Calculated properties

MACE-MPA-0 (machine-learned potential) predicts that Pd6SeTe3 (No. 146) has a lowest zone-center optical phonon frequency (negative if imaginary) of 58.66 cm^-1.
MACE-MPA-0 (machine-learned potential) predicts that MoPd3 (No. 139) has a B_0 of 203 GPa.
PBEsol predicts that BaBiBrCd (No. 166) (using the BaSrBiBr cell parameters) has a theoretical band gap of 0.0 eV.
PBEsol gives stannite Cu2Se4SnZn (remark: without LO-TO splitting) a highest phonon wavenumber at q = 0 (without LO–TO splitting) of 223 cm^-1. As measured, Cu2Se4SnZn (I-4) has a highest zone-centre phonon of 236 cm⁻¹ (powder, Raman).
PET-MAD-S 1.6 (machine-learned potential) gives F7RbSc2 (No. 65) a B_0 of 81 GPa.
PBEsol predicts that BaCuMg2 (No. 160) has a density of electronic states g(E) within roughly 0.2 eV on either side of the Fermi level of 0.662 states/eV per atom, an average electron speed at the Fermi level of 4.773 10⁵ m/s, a Voigt–Reuss–Hill shear modulus of 11.63 GPa, a Young's modulus (Voigt–Reuss–Hill average) of 30.49 GPa, an elastic tensor component C11 of 52.53 GPa and an elastic tensor component C12 of 28.55 GPa.
PBEsol predicts that Ba2FeInO6 (No. 225) (remark: not the ground state) has a net spin moment of 0.3 μB per atom.
HSE06 gives Cu4Si (No. 87) (ε_[001] = +1.5%, uniaxial) a density of electronic states g(E) within roughly 0.2 eV on either side of the Fermi level of 0.189 states/eV per atom, an energy difference ΔE with respect to the unstrained lattice of 1.017 meV atom⁻¹ and a uniaxial stress σ (positive in tension) of 1.851 GPa.